{"compound": "anatase-type ZrO2", "space_group": "I41/amd", "experimental value": "ZrO2 (P21/c): volume 11.88 Å³/atom (diffraction)", "method": "WC", "average volume per atom [Å^3/atom]": 14.3}
{"compound": "Cr2AlO4", "space_group": "I41/amd", "method": "GGA-PBE", "average volume per atom [Å^3/atom]": 10.2}
{"compound": "ScNbO4", "space_group": "Cmmm", "system": "+1.2% biaxial strain in the (010) plane", "method": "GGA-PBE", "average volume per atom [Å^3/atom]": 12.3}
{"compound": "ScAgOS", "space_group": "I-4m2", "method": "HSE", "calculated smallest valence-to-conduction band gap at the same k-point [eV]": 1.992}
{"compound": "Cd2SeTe", "space_group": "R3m", "system": "-3.6% biaxial strain in the (0001) plane, other dimensions held", "method": "GGA-PBEsol", "mean in-plane stress (negative in compression) [GPa]": -4.418}
{"compound": "chalcopyrite AgAlSe2", "space_group": "I-42d", "experimental value": "volume 23.83 Å³/atom (diffraction)", "method": "CHGNet 0.3.0+D3(BJ) (machine-learned potential)", "remark": "doubtful: it relaxed to a cell whose proportions differ from the given one's by over 8%", "average volume per atom [Å^3/atom]": 23.8}
{"compound": "Rh3Si2", "space_group": "P-3m1", "system": "+2% biaxial strain in the (0001) plane", "method": "r²SCAN", "cell parameter a [angstrom]": 4.047, "c-axis lattice parameter [angstrom]": 4.949, "calculated density [g cm⁻³]": 8.632, "⟨d_NN⟩ [angstrom]": 2.413, "shortest bond length from Si to its first coordination sphere [angstrom]": 2.384, "longest Si–X distance (X = first-shell neighbor) [angstrom]": 2.565}
{"compound": "HfGeSi2O8", "space_group": "P3m1", "method": "GGA-PBE", "average volume per atom [Å^3/atom]": 21.2}
{"compound": "CsCl-type ScRh", "experimental value": "volume 16.45 Å³/atom (diffraction)", "method": "DFT-LDA", "average volume per atom [Å^3/atom]": 15.7}
{"compound": "Ge3Ga2Te6", "space_group": "R3m", "method": "rev-vdW-DF2", "cell parameter a [angstrom]": 4.108, "c-axis lattice parameter [angstrom]": 61.66, "calculated density [g cm⁻³]": 6.206, "⟨d_NN⟩ [angstrom]": 2.818, "shortest bond length from Te to its first coordination sphere [angstrom]": 2.797, "longest Te–X distance (X = first-shell neighbor) [angstrom]": 2.973}
{"compound": "ZnTlGaO4", "space_group": "R3m", "system": "+0.75% biaxial strain in the (10-10) plane", "method": "PET-MAD-S 1.6+D3(BJ) (machine-learned potential)", "E_strain [meV per atom]": 0.903, "mean in-plane stress (negative in compression) [GPa]": 1.573}
{"compound": "LiCu3In2", "space_group": "P6_3/mmc", "method": "GGA-PBEsol", "D(E) averaged from about 0.4 eV below to about 0.4 eV above E_F [states/eV per atom]": 0.373}
{"compound": "GaTe", "system": "two-dimensional crystal, -1.2% biaxial strain in its plane", "method": "GGA-PBEsol", "ionization potential (IP) [eV]": 5.31}
{"compound": "Hg2CuTi-type Mn2CoGe", "system": "+1% uniaxial strain along [001]", "method": "GGA-PBEsol", "remark": "doubtful", "average volume per atom [Å^3/atom]": 11.3}
{"compound": "Cd5SnS5Se", "space_group": "P3m1", "system": "at 0.5 GPa", "method": "r²SCAN", "average volume per atom [Å^3/atom]": 27.0}
{"compound": "ScAl3N4", "space_group": "Cm", "system": "+2% biaxial strain in the (100) plane", "method": "r²SCAN", "calculated smallest valence-to-conduction band gap at the same k-point [eV]": 3.940}
{"compound": "BaSrNiSbO6", "space_group": "F-43m", "method": "MACE-MPA-0 (machine-learned potential)", "polycrystalline shear modulus in the Voigt-Reuss-Hill approximation [GPa]": 62.29, "Young's modulus (Voigt–Reuss–Hill average) [GPa]": 157.9, "c11 [GPa]": 178.4, "c12 [GPa]": 80.77, "c44 [GPa]": 73.31}
{"compound": "LaCuPCl", "space_group": "R3m", "method": "PET-MAD-S 1.6 (machine-learned potential)", "c11 [GPa]": 50.23, "c12 [GPa]": 25.29, "c13 [GPa]": 28.42, "c33 [GPa]": 76.40, "c44 [GPa]": -6.40}
{"compound": "Mg4OsN4", "space_group": "P-43m", "method": "PET-OMat-S (machine-learned potential)", "E_form [eV per atom]": 0.07}
{"compound": "alpha-Ti", "space_group": "P63/mmc", "experimental value": "bulk modulus 104 GPa (293 K)", "method": "GGA-PBE", "incompressibility [GPa]": 112}
{"compound": "NbN", "space_group": "P6_3mc", "method": "r²SCAN", "remark": "doubtful", "energy relative to the rock-salt phase [meV per atom]": 187.4}
{"compound": "HfPb", "space_group": "Pm-3m", "method": "r2SCAN+rVV10", "average volume per atom [Å^3/atom]": 22.9}
{"compound": "CeRu2Si2", "space_group": "I4/mmm", "system": "-3% biaxial strain in the (100) plane", "experimental value": "unstrained CeRu2Si2 (I4/mmm): volume 17.15 Å³/atom (diffraction)", "method": "MACE-MPA-0 (machine-learned potential)", "average volume per atom [Å^3/atom]": 16.7}
{"compound": "GeC2O6", "space_group": "C2", "method": "GGA-PBE", "polycrystalline transverse sound velocity [km/s]": 4.430, "Debye temperature from elastic constants [K]": 696.4}